[PBEsol] AuInSn (R-3m): formation enthalpy = -0.2 eV/atom
[PBEsol] orthorhombic GeSiTi (No. 22), Al dopant on a Si site, 1 in 12: electronic DOS in a window of about ±0.4 eV centered on the Fermi energy = 0.390 states/eV per atom
[HSE06@PBE] zinc oxide (ZnO), (10-10) facet, 8.4 Å film: ionisation energy = 7.3 eV [measured: ionisation energy 7.82 eV ((10-10) face)]
[LDA] trigonal Te (P3121), (0001) surface, 6.0 Å film: ionisation energy = 5.5 eV [measured: Te (P3121): ionisation energy 4.9 eV (sum of gap and electron affinity)]